Computed values

compound; space group; theory; volume per atom [Å^3/atom]; expt.
Ga-III; I4/mmm; r²SCAN; 17.8; Ga (Cmcm): volume = 18.68 Å³/atom (257 K, diffraction)